lithium cyanide (Pnma, #62) | HSE06 hybrid DFT | electron effective mass: 1.33 m_0
sodium aluminum selenide NaAlSe2 (I-42d, #122), -0.8% axial strain in the [110] direction | r2SCAN meta-GGA | theoretical direct gap Eg,dir: 3.363 eV
WNb3S7Te (Pm, #6), biaxially strained by +1.2% in the (001) plane | rev-vdW-DF2 | D(E) averaged from about 0.4 eV below to about 0.4 eV above EF: 0.624 states/eV per atom | ΔE vs. the undeformed cell: 3.705 meV atom⁻¹ | ⟨σ∥⟩ (tension positive): 2.602 GPa
CdClI (P21/m, #11) | GLLB-SC (remark: doubtful) | harmonic mean of the directional hole effective masses: 0.785 m_0
Hg2CdO3 (Cmc21), on the lattice of Hg2ZnO3 | B1WC (remark: doubtful) | theoretical bandgap: 0.84 eV
intermetallic Nb5Mo3 (P4/mmm, #123), -0.8% axial strain in the [001] direction | SOGGA | D(E) averaged from about 0.2 eV below to about 0.2 eV above EF: 0.773 states/eV per atom | ΔE vs. the undeformed cell: 1.156 meV atom⁻¹ | σ (uniaxial, tension positive): -2.451 GPa
intermetallic Hf4Ru5Ga (P4/mmm, #123) | r2SCAN meta-GGA | formation energy: -0.79 eV atom⁻¹
C22H14N2 (P21/c), at 1.5 GPa | PET-MAD-S 1.6+D3(BJ) (machine-learned potential) | mean atomic volume: 8.4 A^3/atom [experiment: C22H14N2 (P21/c) at ambient pressure: volume 9.59 Å³/atom (293 K, diffraction)]